Ba3HfZrSnO9 (Amm2) by MACE-MPA-0 (machine-learned potential) => volume 15.0 Å³/atom
hcp Y by PET-OMat-S (machine-learned potential) => volume 32.9 Å³/atom [experiment: volume 33.01 Å³/atom (diffraction)]
rhombohedral Ga5P3As2 (#160) by GFN1-xTB (tight binding) => volume 23.0 Å³/atom
pyrite-type PdSb2, -2% [110] uniaxial strain by CHGNet 0.3.0 (machine-learned potential) => volume 23.6 Å³/atom [experiment: unstrained PdSb2 (Pa-3): volume 22.45 Å³/atom (diffraction)]
tetrataenite (NiFe), -1.5% [001] uniaxial strain by EAM (force field) => volume 10.3 Å³/atom [experiment: unstrained NiFe (P4/mmm): volume 11.49 Å³/atom (diffraction)]
KF (Fm-3m) by PET-OMAD-S (machine-learned potential) => volume 18.7 Å³/atom [experiment: volume 19.11 Å³/atom (diffraction)]
hexagonal WS2 (#194) by PBE+D3(BJ) => volume 17.4 Å³/atom [experiment: volume 17.68 Å³/atom (diffraction)]
trigonal Ga4PAsSb2 (#156) by DFT-r2SCAN => volume 25.1 Å³/atom
SnSiO4 (Cmmm), -1.5% biaxial strain in the (001) plane by revTPSS => volume 9.8 Å³/atom
monoclinic AlScN2 (#12) by PET-OMAD-S (machine-learned potential) => volume 9.8 Å³/atom
tetragonal Lu6ZnInC2 (#123) by PET-OMat-S (machine-learned potential) => volume 21.6 Å³/atom
rhombohedral CdZnSSe (#160) by Stillinger-Weber (force field) => volume 23.8 Å³/atom
rhombohedral TiW2Se6 (#148) by rev-vdW-DF2 => volume 20.7 Å³/atom
monoclinic Mo3Ag (#10), +1.5% [100] uniaxial strain by EAM (force field) => volume 16.4 Å³/atom
orthorhombic MoCo2B4 (#71), under biaxial strain of -3% in the (010) plane by AM05 => volume 7.7 Å³/atom [experiment: unstrained MoCo2B4 (Immm): volume 8.34 Å³/atom (diffraction)]
tetragonal KCuNbN2 (#115) by DFT-PBEsol => volume 16.8 Å³/atom
wurtzite MgO (P63mc), -1.6% uniaxial strain along [1-100] by PBE+D3(BJ) => volume 12.2 Å³/atom [experiment: unstrained MgO (Fm-3m): volume 9.44 Å³/atom (diffraction)]
trigonal WMoN2 (#164) by TPSS => volume 10.2 Å³/atom
GaAl2B3N6 (P3m1), at 2 GPa by r²SCAN+rVV10 => volume 8.1 Å³/atom
MnCo2Ge (Fm-3m) by DFT-PBE => volume 11.8 Å³/atom
tetragonal Pb2ZrSnO6 (#99) by MACE-MPA-0 (machine-learned potential) => volume 14.8 Å³/atom
orthorhombic Ag2CuSn (#31), under an applied pressure of 15 GPa by SevenNet-0 (machine-learned potential) => volume 15.8 Å³/atom
antiperovskite Sr3SnO by DFT-PBE => volume 27.8 Å³/atom
tetragonal CaSrSn2O6 (#123), under an applied pressure of 3 GPa by PET-OMat-S (machine-learned potential) => volume 13.4 Å³/atom
trigonal Cu2SSe (#156), under biaxial strain of -1% in the (0001) plane by DFT-PBEsol => volume 17.6 Å³/atom
monoclinic ZrTi2SnS8 (#12), +3% [100] uniaxial strain by GFN1-xTB (tight binding) (remark: doubtful: it relaxed to a cell whose proportions differ from the given one's by over 8%) => volume 18.2 Å³/atom
L12 MnPd3 by PET-OMat-S (machine-learned potential) => volume 15.1 Å³/atom [experiment: MnPd3 (I4/mmm): volume 14.83 Å³/atom (diffraction)]
monoclinic Pb2TeS (#8) by PET-OMat-S (machine-learned potential) => volume 32.6 Å³/atom
hexagonal HgAl5 (#187) by DFT-PBEsol => volume 17.6 Å³/atom
cubic NaAgO (#216) by DFT-PBEsol => volume 14.6 Å³/atom [experiment: NaAgO (I-4m2): volume 17.37 Å³/atom (diffraction)]
trigonal BeBr2 (#152) by SevenNet-l3i5 (machine-learned potential) => volume 26.9 Å³/atom [experiment: BeBr2 (Ibam): volume 26.77 Å³/atom (diffraction)]
hexagonal AlBNP (#187), -1.5% [11-20] uniaxial strain by DFT (LDA) => volume 13.9 Å³/atom